Measurements on As3 H4 Mn1 N1 S6 (R3) find a = 9.187, c = 10.854 Å (93 K, diffraction). With hybrid DFT (HSE06), we obtain for As3 H4 Mn1 N1 S6 (space group R3, #146) a unit cell dimension a of 9.281 Å, a cell length c of 11.36 Å, a volumetric mass density of 2.882 g/cm^3 and a mean NN distance of 1.843 Å.
When unstrained C2 Os1 U2 (filled MoSi2 type, I4/mmm) is measured, a = 3.46, c = 12.58 Å. Calculations on C2 Os1 U2 (space group I4/mmm, #139) (ε$_{biax}$ = +2.4% in the (001) plane) with DFT (PBEsol) yield a unit cell dimension a of 3.494 Å, a cell length c of 12.20 Å, a volumetric mass density of 15.39 g/cm^3, a mean NN distance of 2.151 Å, a minimum distance from C to its nearest neighbors of 2.093 Å and a longest C bond length in the first coordination shell of 2.492 Å.
When Ti3AlC (Pm-3m) is measured, a = 4.156 Å (perovskite). With DFT (r2SCAN), we obtain for Ti3AlC (space group Pm-3m) a unit cell dimension a of 4.167 Å, a volumetric mass density of 4.190 g/cm^3 and a mean NN distance of 2.256 Å.
Calculations on Mo3 S8 V1 (space group P$\bar{6}$m2, #187) (at p = 4.5 GPa) with rev-vdW-DF2 yield a unit cell dimension a of 3.127 Å, a cell length c of 23.23 Å, a volumetric mass density of 5.025 g/cm^3, a mean NN distance of 2.378 Å, a minimum distance from V to its nearest neighbors of 2.330 Å and a longest V bond length in the first coordination shell of 2.330 Å.
Calculations on Se10 Sn1 Ti4 (space group P$\bar{3}$m1, #164) with r2SCAN+D3(BJ) yield a unit cell dimension a of 3.608 Å, a cell length c of 30.37 Å, a volumetric mass density of 5.336 g/cm^3 and a mean NN distance of 2.581 Å.
With DFT (PBEsol), we obtain for Mn3 Ni5 (space group R$\bar{3}$m, #166) (at p = 2.5 GPa) a unit cell dimension a of 2.426 Å, a cell length c of 48.05 Å, a volumetric mass density of 9.322 g/cm^3, a mean NN distance of 2.419 Å and an average distance from the Mn site to its 12 nearest neighbors of 2.429 Å.
Calculations on Sc3RhCo2Ge3 (space group Amm2) with DFT (r2SCAN) yield a unit cell dimension a of 3.814 Å, a b of 11.15 Å, a cell length c of 6.578 Å, a volumetric mass density of 6.810 g/cm^3 and a mean NN distance of 2.539 Å.
With DFT (r2SCAN), we obtain for Ge3 Pd2 Pt4 (space group Amm2, #38) (-1% [010] uniaxial strain) a unit cell dimension a of 3.624 Å, a b of 11.53 Å, a cell length c of 6.609 Å, a volumetric mass density of 14.57 g/cm^3, a mean NN distance of 2.504 Å and a minimum distance from Ge to its nearest neighbors of 2.443 Å.
Calculations on Ag1 Nb5 (space group Cmmm, #65) (+1.6% [001] uniaxial strain) with DFT (r2SCAN) yield a unit cell dimension a of 4.651 Å, a b of 13.46 Å, a cell length c of 3.425 Å, a volumetric mass density of 8.864 g/cm^3, a mean NN distance of 2.804 Å and a minimum distance from Ag to its nearest neighbors of 2.888 Å.
When unstrained CuGeO3 (Pmma) is measured, the density is 5.1 g/cm³ (300 K). Calculations on copper germanate (space group P2$_1$/c, #14) (ε$_{biax}$ = +1.5% in the (001) plane) with DFT (r2SCAN) yield a unit cell dimension a of 4.947 Å, a b of 6.834 Å, a cell length c of 6.226 Å, a volumetric mass density of 5.828 g/cm^3, a mean NN distance of 1.839 Å and a minimum distance from O to its nearest neighbors of 1.791 Å.
Calculations on Mg3Zn3S5Se (space group P1) with hybrid DFT (HSE06) yield a unit cell dimension a of 6.855 Å, a b of 6.871 Å, a cell length c of 7.525 Å, a volumetric mass density of 3.226 g/cm^3, a mean NN distance of 2.384 Å and a minimum distance from Mg to its nearest neighbors of 2.430 Å.
With r2SCAN+D3(BJ), we obtain for F6 N1 O2 V1 (space group C2/m, #12) (remark: doubtful) a unit cell dimension a of 8.696 Å, a b of 5.750 Å and a cell length c of 4.866 Å.
Calculations on Fe4 N3 (space group I4/mmm, #139) (NSP calculation) with DFT (PBEsol) yield a unit cell dimension a of 3.852 Å, a cell length c of 7.682 Å, a volumetric mass density of 7.733 g/cm^3 and a mean NN distance of 1.925 Å.
With DFT (PBEsol), we obtain for Cr2 Pd1 Te6 (space group P$\bar{3}$1m, #162) (at p = 4 GPa) a unit cell dimension a of 6.549 Å, a cell length c of 5.506 Å, a volumetric mass density of 7.926 g/cm^3, a mean NN distance of 2.626 Å, a minimum distance from Te to its nearest neighbors of 2.618 Å and a longest Te bond length in the first coordination shell of 2.689 Å.
Calculations on Sc4 Se1 Te2 (space group R$\bar{3}$m, #166) (ε$_{biax}$ = -0.5% in the (11$\bar{2}$0) plane) with DFT (PBEsol) yield a unit cell dimension a of 3.812 Å, a cell length c of 38.82 Å, a volumetric mass density of 5.219 g/cm^3, a mean NN distance of 2.797 Å, a minimum distance from Se to its nearest neighbors of 2.669 Å and a longest Se bond length in the first coordination shell of 2.678 Å.
With DFT (r2SCAN), we obtain for Mo1 Ti2 Zn2 Zr1 (space group Cmmm, #65) (-3% [001] uniaxial strain) a unit cell dimension a of 4.561 Å, a b of 13.56 Å, a cell length c of 3.198 Å, a volumetric mass density of 6.945 g/cm^3, a mean NN distance of 2.722 Å and a minimum distance from Zr to its nearest neighbors of 2.785 Å.